1. chi-WCo3: PET-OMat-S (machine-learned potential) enthalpy of formation -0.10 eV atom⁻¹
2. Pb2Zr3O8 (C2/m): DFT (LDA) (remark: doubtful: it includes the strain energy of another functional's geometry) enthalpy of formation -3.01 eV atom⁻¹
3. InYAl2N4 (P3m1): RPA@r2SCAN (remark: doubtful: it includes the strain energy of another functional's geometry) enthalpy of formation -1.03 eV atom⁻¹
4. PbMgSn2Se4 (Cmmm): DFT (r2SCAN) enthalpy of formation -0.71 eV atom⁻¹
5. Nb2Ru3Sn2 (R3m): PET-OMat-S (machine-learned potential) enthalpy of formation -0.27 eV atom⁻¹
6. V3AlN (Cmcm): r2SCAN+rVV10 (remark: doubtful: it includes the strain energy of another functional's geometry) enthalpy of formation -0.75 eV atom⁻¹
7. Au5Si3 (P4/mmm): hybrid DFT (HSE06) enthalpy of formation 0.25 eV atom⁻¹
8. Ti3Sn2S3Se7 (P3m1): MS0 (remark: doubtful: it includes the strain energy of another functional's geometry) enthalpy of formation -0.88 eV atom⁻¹
9. Al13C2 (R-3m): hybrid DFT (HSE06) enthalpy of formation 0.21 eV atom⁻¹
10. ZnLa2MnO6 (R-3): DFT (PBEsol) enthalpy of formation -2.70 eV atom⁻¹
11. CoNiSn (P-62m): r2SCAN+rVV10 enthalpy of formation 0.24 eV atom⁻¹
12. HgCd3Se2Te2 (R3m): DFT (PBEsol) enthalpy of formation -0.38 eV atom⁻¹
13. Be4OsGe (F-43m): DFT (PBEsol) enthalpy of formation -0.20 eV atom⁻¹
14. Lu2SiSe (R-3m): hybrid DFT (HSE06) enthalpy of formation -1.37 eV atom⁻¹
15. Ca2HfS4 (Pbam): DFT (PBEsol) enthalpy of formation -1.93 eV atom⁻¹
16. Ru2NiSn (P4/mmm): DFT (PBEsol) enthalpy of formation 0.11 eV atom⁻¹
17. Y2CI2 (P-3m1): r2SCAN+D3(BJ) enthalpy of formation -1.39 eV atom⁻¹
18. Cu3AsS4 (P-43m): PET-MAD-S 1.6 (machine-learned potential) enthalpy of formation -0.05 eV atom⁻¹ [experiment: Cu3AsS4 (Pmn21): formation enthalpy -172.2 kJ/mol (powder, 298 K, EMF)]
19. Sc6Ru3Pd2 (Immm): hybrid DFT (HSE06) enthalpy of formation -0.78 eV atom⁻¹
20. K2CrSiO5 (Pmmn): PBE+U enthalpy of formation -2.36 eV atom⁻¹
21. InB4P5 (R3m): DFT (PBEsol) enthalpy of formation -0.21 eV atom⁻¹
22. ZrTaNi2Si4 (P4mm): DFT (PBEsol) enthalpy of formation -0.66 eV atom⁻¹
23. Zr3Ni2Si3Ge (Cm): PET-OMat-S (machine-learned potential) enthalpy of formation -0.80 eV atom⁻¹
24. In4BiTe3 (I4/mmm): r2SCAN+SOC (remark: doubtful: it includes the strain energy of another functional's geometry) enthalpy of formation -0.30 eV atom⁻¹